Computed values

TaTiS2Se2 in C2/m, #12, -0.75% biaxial strain in the (100) plane by PBE+D3(BJ) => cell volume per atom 19 Å3/atom
Ge3Si5 in Amm2, #38 by Tersoff (force field) => cell volume per atom 21 Å3/atom
Ir3NiGe2Si2 in Pm, #6 by PET-OMat-S (machine-learned potential) => cell volume per atom 15 Å3/atom
R-niobia, -1% uniaxial strain along [100] by PW91 => cell volume per atom 15 Å3/atom [observed: unstrained Nb2O5 (C2/m): volume = 14.64 Å³/atom (diffraction)]